First-principles data

Crystal	Functional	Isotropic shear modulus [GPa]	Isotropic Young's modulus [GPa]	Isotropic Poisson's ratio	Elastic constant C11 [GPa]	Elastic constant C12 [GPa]	Elastic constant C13 [GPa]	experiment
eta′-Cu6Sn5	HSE06	42.6	109	0.284	150	55.1	50.1	shear modulus 32.68 GPa (293 K, from Young's modulus and Poisson's ratio measured in compression), Young's modulus 85.56 GPa (293 K, static compression test), Poisson's ratio 0.31 (ultrasonic pulse-echo)